{"formula": "CuSO4 (copper sulfate)", "sg": "Pnma", "xc": "DFT (r2SCAN)", "atomic volume [Å³/atom]": 11.4, "experimental value": "volume 11.30 Å³/atom (diffraction)"}
{"formula": "AgBiP2S6", "sg": "P-1", "xc": "hybrid DFT (HSE06)", "remark": "it relaxed far from the starting structure", "theoretical E_g^dir [eV]": 2.30, "experimental value": "band gap 1.7 eV (powder, 295 K, diffuse reflectance)"}
{"formula": "covellite copper(II) sulfide", "sg": "P63/mmc", "xc": "MS2", "remark": "without LO-TO splitting", "maximum zone-center phonon frequency (no LO-TO splitting) [cm^-1]": 458, "experimental value": "CuS (P63/mmc): highest zone-centre phonon 475 cm⁻¹ (film, Raman spectroscopy)"}
{"formula": "InSb2S4Cl", "sg": "C2/m", "xc": "SCAN", "atomic volume [Å³/atom]": 24.8, "experimental value": "volume 24.32 Å³/atom (293 K, diffraction)"}
{"formula": "chalcopyrite ZnGeP2", "sg": "I-42d", "xc": "DFT (r2SCAN)", "remark": "the highest of several in any direction", "longitudinal-optical (LO) phonon frequency at the Brillouin zone center [cm^-1]": 401}
{"formula": "Os2Si3 (osmium sesquisilicide)", "sg": "Pbcn", "xc": "BEEF-vdW", "ΔH_f [eV/atom]": -0.41, "experimental value": "formation enthalpy -49.5 kcal/mol (298 K)"}
{"formula": "TiS3 (titanium trisulfide)", "sg": "P21/m", "xc": "revPBE", "lattice parameter a [Å]": 5.113, "unit-cell edge length b [Å]": 3.444, "c-axis length [Å]": 11.344, "beta [deg]": 90.36, "experimental value": "a = 4.948, b = 3.379, c = 8.748 Å (single crystal, single-crystal X-ray diffraction, on the paper's own axes)"}
{"formula": "Sr2CuO2Cl2 (strontium copper oxychloride)", "sg": "I4/mmm", "xc": "DFT (LDA)", "magnetic moment per atom [μB per atom]": 0.00}
{"formula": "CaTi2O4-type magnesium chromite", "xc": "RPBE", "theoretical E_g^dir [eV]": 1.31, "experimental value": "MgCr2O4 (Fd-3m): optical gap 1.95 eV (nanostructure, diffuse reflectance)"}
{"formula": "Er2CdS4", "sg": "Fd-3m", "xc": "BEEF-vdW", "atomic volume [Å³/atom]": 25.5, "experimental value": "volume 24.42 Å³/atom (diffraction)"}
{"formula": "CsMnBr3 (cesium manganese bromide)", "sg": "P63/mmc", "xc": "PBE0", "ΔH_f [eV/atom]": -1.64}
{"formula": "perovskite potassium magnesium fluoride", "xc": "DFT-PBE", "atomic volume [Å³/atom]": 13.3, "experimental value": "volume 12.67 Å³/atom (diffraction)"}
{"formula": "Heusler Co2TiSn", "xc": "DFT (r2SCAN)", "lattice parameter a [Å]": 6.064, "experimental value": "a = 6.073 Å (L2_1)"}
{"formula": "K2FeGe3Se8", "sg": "P21", "xc": "r²SCAN+D3", "remark": "D3 may have made this false", "ΔH_f [eV/atom]": -0.66}
{"formula": "β-pyrochlore KOs2O6", "xc": "HSEsol", "atomic volume [Å³/atom]": 13.9, "experimental value": "volume 14.25 Å³/atom (diffraction)"}
{"formula": "tetragonal potassium bifluoride", "xc": "HSEsol", "remark": "the highest of several in any direction", "longitudinal-optical (LO) phonon frequency at the Brillouin zone center [cm^-1]": 1819}